Calculated properties

- rhombohedral Ga7P3Sb4 [R3m, #160], uniaxial strain ε = -1% along [0001]: PBEsol a 4.131 Å, c-axis lattice parameter 70.07 Å, crystal density 5.138 g cm⁻³, mean nearest-neighbor separation 2.461 Å, shortest center-to-vertex distance in the Sb coordination polyhedron 2.571 Å, maximum distance from Sb to its first-shell neighbors 2.637 Å
- monoclinic ordered GeS0.25Se0.75 [Pm, #6]: PBE (remark: doubtful) orientationally averaged effective hole mass (harmonic average) 0.567 m₀
- CoFe [Cmmm]: r2SCAN magnetic moment 2.34 Bohr magnetons per atom [experimental value: CoFe (ordered CsCl type, Pm-3m): saturation moment per atom 2.5 μB (298 K, atomically ordered, approximate value)]
- rhombohedral AuInSeTe [R3m, #160]: PBE+D3(BJ)+SOC mean density of states in a window of roughly ±0.2 eV centred on EF 0.149 states/eV per atom
- orthorhombic B3N2P [Imm2, #44]: mBJ conduction-band effective mass 0.37 m₀
- hexagonal In2GaAlO6 [P-6m2, #187]: WC lowest Γ-point phonon frequency excluding acoustic modes (imaginary reported as negative) 88.81 cm-1
- orthorhombic ZrGeO4 [Cmmm, #65]: HSE06@PBE computed smallest valence-to-conduction band gap at the same k-point 3.334 eV
- rhombohedral ordered Zn3Sb1.5As0.5 [R-3m, #166]: PET-MAD-S 1.6 (machine-learned potential) stiffness matrix element C44 15.43 GPa, ν (Hill average) 0.374, vL (polycrystal) 3.604 km s⁻¹, polycrystalline shear wave velocity 1.617 km s⁻¹, Debye temperature (elastic) 189.7 K
- rhombohedral CaPbF4 [R-3m, #166], +1% (0001) biaxial strain: WC ΔE vs. the undeformed cell 0.975 meV per atom, average in-plane stress (σxx + σyy)/2 (tensile > 0) 1.109 GPa
- rhombohedral Na2TiMoO6 [R3, #146]: LAK (remark: doubtful: it includes the strain energy of another functional's geometry) ΔEf -2.60 eV/atom
- Zn2ScAl3O8 [Cm]: PBEsol cell volume per atom 10.5 Å³ per atom
- monoclinic K3Na3Cu6As4 [Cm, #8], -1.5% (001) biaxial strain: PET-OMat-S (machine-learned potential) cell volume per atom 22.6 Å³ per atom
- CuPt-ordered In0.5Ga0.5Sb, +2% (0001) biaxial strain, out-of-plane dimension fixed: PBEsol lowest Γ-point phonon frequency excluding acoustic modes (imaginary reported as negative) 36.83 cm-1
- rhombohedral HfZrCN [R3m, #160]: r2SCAN mean density of states in a window of roughly ±0.2 eV centred on EF 0.227 states/eV per atom, ⟨vF⟩ 9.011 10⁵ m/s
- R8 Si [R-3, #148]: PBE incompressibility 80 GPa [experimental value: bulk modulus 108 GPa (Si-XII (r8), pressure derivative fixed at 5, compression)]
- monoclinic ordered GeS0.5Te0.5 [Cm, #8], uniaxial strain ε = +2.4% along [100]: PBEsol conduction-band effective mass 0.15 m₀
- tetragonal Na2PdI6 [I4/mmm, #139]: PBEsol ΔEf -0.76 eV/atom
- Ruddlesden-Popper Ba2SnO4 [I4/mmm], -1.5% biaxial strain in the (110) plane: BLYP ΔE vs. the undeformed cell 4.929 meV per atom, average in-plane stress (σxx + σyy)/2 (tensile > 0) -3.058 GPa
- orthorhombic TiVO4 [Cmmm, #65]: CHGNet 0.3.0 (machine-learned potential) cell volume per atom 10.5 Å³ per atom
- V2TaTiC4 [P2/c], +0.75% biaxial strain in the (100) plane: PET-OMAD-S (machine-learned potential) ΔE vs. the undeformed cell 1.534 meV per atom, average in-plane stress (σxx + σyy)/2 (tensile > 0) 3.524 GPa
- trigonal NbSiC2 [P3m1, #156]: PBE ΔEf 0.11 eV/atom
- rhombohedral Fe6CuSn4 [R-3m, #166], at 10 GPa: PBEsol magnetic moment 1.08 Bohr magnetons per atom
- monoclinic InSe [C2/m], +2.25% biaxial strain in the (010) plane, other dimensions held: PBE+D3(BJ) ΔE vs. the undeformed cell 7.710 meV per atom, average in-plane stress (σxx + σyy)/2 (tensile > 0) 2.020 GPa
- hydrophilite (CaCl2): WC lowest Γ-point phonon frequency excluding acoustic modes (imaginary reported as negative) 38.69 cm-1
- zinc-blende HfC [F-43m, #216]: r2SCAN+rVV10 cell volume per atom 15.8 Å³ per atom
- hexagonal SnSe [P63mc, #186]: GW (G₀W₀@PBE) computed smallest valence-to-conduction band gap at the same k-point 0.886 eV [experimental value: SnSe (orthorhombic, Pnma): smallest direct gap 1.2 eV (300 K)]
- tetragonal MnCoNi6 [P4/mmm, #123], shear strain of +4.5% between the [100] and [001] directions: PBE mean density of states in a window of roughly ±0.2 eV centred on EF 1.168 states/eV per atom, electron spin polarization in an energy window around EF -64.43 %, maximum local spin moment 3.387 Bohr magnetons, ΔE vs. the undeformed cell 9.195 meV per atom, σ_shear 5.823 GPa
- tetragonal LuTiAl2O6 [P4/mmm, #123], at 2.5 GPa: PBE cell volume per atom 9.6 Å³ per atom
- trigonal Te [P3121, #152], -2% (0001) biaxial strain: PET-MAD-S 1.6+D3(BJ) (machine-learned potential) (remark: without LO-TO splitting) ω_max(Γ) 135 cm-1 [experimental value: unstrained Te (crystalline tellurium, P3121): highest zone-centre phonon 142 cm⁻¹ (Raman scattering)]
- trigonal ordered Ti1.5Zr1.5C2 [P3m1, #156]: MACE-MPA-0 (machine-learned potential) cell volume per atom 14.3 Å³ per atom
- rhombohedral SnSi5C6 [R3, #146], uniaxial strain ε = -1.5% along [1-100]: PBE computed bandgap 2.25 eV
- tetragonal LaGeAs [I-4m2, #119]: PBEsol (remark: doubtful: it includes the strain energy of another functional's geometry) ΔEf -0.80 eV/atom